Calculated properties

crystal, symmetry, experimental value, method, electronic band gap at the r2SCAN level without SOC [eV]
CsIO3, No. 31, CsIO3 (R3m): band gap 4.2 eV (powder), r2SCAN, 3.43
C9H12Cl2NO4P, P-1, -, r2SCAN, 2.72
BaY2F8, No. 121, -, r2SCAN, 7.82
ordered Cs0.5K1.5TlBr3, No. 12, -, r2SCAN, 4.11
PbLaO2Cl, No. 11, -, r2SCAN, 3.62
ordered NbIrSn0.5Ge0.5, No. 6, -, r2SCAN, 0.79
Rb4InAsCl12, No. 123, -, r2SCAN, 0.74
La7PBr12, No. 148, -, r2SCAN, 0.06
C4H2N5O6Rb, No. 7, -, r2SCAN, 3.07
C20H24Cl4N6Zn2, P-1, -, r2SCAN, 2.94
Sr2CdUO6, No. 14, -, r2SCAN, 2.15
Cs2NaInI6, No. 225, -, r2SCAN, 1.13
Rb3Mg2Br2Cl5, I4/mmm, -, r2SCAN, 5.22
Hf2TiPt4Sb4, No. 121, -, r2SCAN, 0.91
YGaS3, No. 40, -, r2SCAN, 2.23
Tl5Nb2S4Br9, No. 71, -, r2SCAN, 1.88
CuGa5S8, No. 5, "CuGa5S8 (amorphous): band gap 2.0 eV (film, spray pyrolysis)", r2SCAN, 1.23
Ba2SrTi3O9, No. 35, -, r2SCAN, 2.24
Fr2AgAlI6, No. 225, -, r2SCAN, 0.43
Zn2OS, I-42d, ZnO0.5S0.5 (alloy): band gap 2.6 eV (films by pulsed laser deposition and ALD), r2SCAN, 1.72
V2MoO8, No. 35, -, r2SCAN, 1.16
Rb4BeAs2, No. 166, -, r2SCAN, 1.19
C16H20N2O8, No. 2, -, r2SCAN, 2.01
C7H3BaNO4, C2/c, -, r2SCAN, 3.43
CuGaP2Cl4, Ccce, -, r2SCAN, 3.19
ordered Hg0.5Cd0.5Se0.5S0.5, No. 160, -, r2SCAN, 0.21
C14H7F4NO, No. 2, -, r2SCAN, 2.17
CsTaV2O8, P21/m, -, r2SCAN, 3.13
RbZnIn2Br5, I4/mcm, -, r2SCAN, 2.34
ordered MgHf0.5Zr0.5N2, No. 10, -, r2SCAN, 1.50
Cs3PdCl7, P4/mbm, -, r2SCAN, 1.27
CaBiTaO5, No. 61, -, r2SCAN, 3.58